According to SevenNet-0 (machine-learned potential), LuAlO3 (space group Imma) has an E$_{form}$ of -3.35 eV atom⁻¹.
At the PW91 level, In$_{3}$Ag$_{5}$O$_{4}$ (space group C2/m) shows an electronic density of states near the Fermi level (within about 0.4 eV) of 0.110 states/eV per atom.
According to PET-OMAD-S (machine-learned potential), Cs$_{2}$PdF$_{6}$ (space group Fm$\bar{3}$m) has a lowest ω$_{opt}$(Γ) (< 0 if imaginary) of 59.66 cm^-1.
At the LDA level, Sn$_{3}$MoSe$_{8}$ (space group P$\bar{6}$m2) shows a computed electronic band gap of 0.00 eV.
According to PBE, LiPd2Sb (space group Fm-3m) has an E$_{form}$ of -0.61 eV atom⁻¹.
At the PBEsol level, titanium orthosilicate (TiSiO$_{4}$) (space group C2) (+2% (010) biaxial strain, out-of-plane dimension fixed) shows a mean NN distance of 1.693 Å, a minimum first-shell distance around Ti of 1.793 Å and a d$_{max}$ from Ti to its first coordination shell of 1.822 Å.
At the PBEsol level, InGaMgO4 (space group R3m) (+1.5% biaxial strain in the (0001) plane) shows a unit cell dimension a of 3.395 Å, a c-axis lattice parameter of 24.95 Å, a ρ$_{calc}$ of 5.455 g/cm3, a mean NN distance of 1.990 Å, a minimum first-shell distance around In of 2.202 Å and a d$_{max}$ from In to its first coordination shell of 2.230 Å.
According to PBEsol, TaNbN (space group P4/nmm) has a second-order elastic constant C$_{33}$ of 430.5 GPa, a second-order elastic constant C$_{44}$ of 95.64 GPa, a Drude plasma energy ħω_p averaged over directions of 5.369 eV, an unscreened plasma energy in the basal plane of 6.245 eV, an ω$_{p}$ ∥ c of 2.912 eV and a ⟨ρλ⟩ (orientational average) of 9.204 10⁻¹⁶ Ω m².
According to vdW-DF, Pb$_{4}$Sn$_{3}$Se$_{7}$ (space group R$\bar{3}$m) (-1% biaxial strain parallel to (0001)) has an E$_{strain}$ of 1.407 meV per atom and a mean in-plane stress (negative in compression) of -0.735 GPa.
Experiment gives Ni3Mn (Pm-3m) an ordered moment of 3.2 μB (for Mn, ordered alloy). According to PBEsol, L12 Ni3Mn (space group Pm-3m) has an electronic density of states near the Fermi level (within about 0.2 eV) of 1.122 states/eV per atom, a spin polarisation in the vicinity of the Fermi level of 10.19 % and a maximum spin magnetic moment on a single atom of 3.060 μB.
Experimentally, unstrained HfO2 (phase not stated) has a band gap of 5.93 eV. At the HSE06@PBE level, rutile hafnium dioxide (-0.8% biaxial strain parallel to (001)) shows a computed electronic band gap of 5.90 eV.
Measurements on GaP0.5As0.5 (alloy, F-43m) find a smallest direct gap of 2.04 eV (polycrystal, 1e+17 carriers per cm³, 300 K, electroreflectance). At the rSCAN level, Ga2PAs (space group Cm) (+1.5% uniaxial strain along [100]) shows a computed minimum direct band gap of 1.378 eV.
According to r2SCAN, AgNiZr$_{2}$F$_{11}$ (space group C2/m) has a net spin moment of 0.13 μB/atom.
According to PW91, CsCl-type lithium auride (space group Pm$\bar{3}$m) has an electronic density of states near the Fermi level (within about 0.2 eV) of 0.243 states/eV per atom.
At the rev-vdW-DF2 level, AsTe (space group Fm-3m) (-1% biaxial strain in the (001) plane) shows an electronic density of states near the Fermi level (within about 0.2 eV) of 0.555 states/eV per atom, a ⟨v$_{F}$⟩ of 14.48 10⁵ m/s, an E$_{strain}$ of 2.719 meV per atom and a mean in-plane stress (negative in compression) of -1.623 GPa.
According to PET-OMat-S+D3(BJ) (machine-learned potential), sphalerite-type cadmium telluride (uniaxially strained by +3.6% along [001]) has an E$_{strain}$ of 2.780 meV per atom and a uniaxial normal stress (compression negative) of 0.800 GPa.
According to PBE+D3(BJ), Zn$_{4}$S$_{3}$O (space group P3m1) (-2% biaxial strain parallel to (0001)) has an E$_{strain}$ of 6.362 meV per atom and a mean in-plane stress (negative in compression) of -3.066 GPa.
At the LDA level, PbBrI (space group P3m1) (-0.8% biaxial strain parallel to (0001)) (remark: without LO-TO splitting) shows a highest Γ-point phonon frequency of 135 cm^-1.
According to PBEsol, Ta$_{2}$WC$_{3}$ (space group C2/m) (remark: without LO-TO splitting) has a highest Γ-point phonon frequency of 708 cm^-1.
At the GW (G0W0@PBEsol) level, lithium metatitanate (Li$_{2}$TiO$_{3}$) (space group Immm) shows a computed minimum direct band gap of 4.300 eV.
At the PW91 level, wurtzite Si$_{0.5}$Ge$_{0.5}$ (space group P6$_{3}$mc) shows a lowest ω$_{opt}$(Γ) (< 0 if imaginary) of 70.71 cm^-1.
According to optB88-vdW, TiTaWN$_{3}$ (space group Pm) (at a pressure of 4.5 GPa) has an electronic density of states near the Fermi level (within about 0.4 eV) of 0.212 states/eV per atom.
According to PBE, Na$_{4}$Mg$_{2}$CS$_{2}$ (space group P4/mmm) has a mean atomic volume of 20.7 Å³ per atom.
At the HSE06@PBE level, monoclinic potassium hexachlorostannate(IV) (+2.4% (010) biaxial strain, out-of-plane dimension fixed) shows a computed minimum direct band gap of 4.318 eV.
According to r2SCAN, MnBN$_{2}$ (space group P$\bar{6}$m2) has a DOS(E$_{F}$) of 0.163 states/eV per atom and a ⟨v$_{F}$⟩ of 0.823 10⁵ m/s.
According to GW (G0W0@PBE), GaAl$_{2}$P$_{3}$ (space group P3m1) (in the unit cell of GaAl$_{2}$As$_{3}$) has a computed minimum direct band gap of 2.131 eV.
Measurements on GaN (P63mc) find a volume of 11.52 Å³/atom (diffraction). According to PW91, wurtzite GaN (space group P63mc) has a mean atomic volume of 12.1 Å³ per atom.
At the PET-OMAD-S (machine-learned potential) level, Hg3Zn2Se2Te3 (space group R3m) (remark: without LO-TO splitting) shows a highest Γ-point phonon frequency of 213 cm^-1.
At the SevenNet-0 (machine-learned potential) level, Cs$_{5}$RbI$_{6}$ (space group P$\bar{3}$m1) shows an E$_{form}$ of -1.67 eV atom⁻¹.
Experiment gives unstrained La2Sn2O7 (cubic, Fd-3m) an optical gap of 3.93 eV (hydrothermal powder, 13 nm crystallites, from absorption edge, UV-vis diffuse reflectance). At the WC level, La2Sn2O7 (space group Fd-3m) (on the lattice of La2Pt2O7) shows a computed electronic band gap of 3.33 eV.
At the PBEsol level, Ru$_{2}$RhNi (space group P2/m) (at a pressure of 5 GPa) shows an electronic density of states near the Fermi level (within about 0.2 eV) of 1.282 states/eV per atom and a ⟨v$_{F}$⟩ of 3.656 10⁵ m/s.
At the rev-vdW-DF2 level, InGaNSb (space group Pmm2) shows an electronic density of states near the Fermi level (within about 0.2 eV) of 0.308 states/eV per atom and a ⟨v$_{F}$⟩ of 7.050 10⁵ m/s.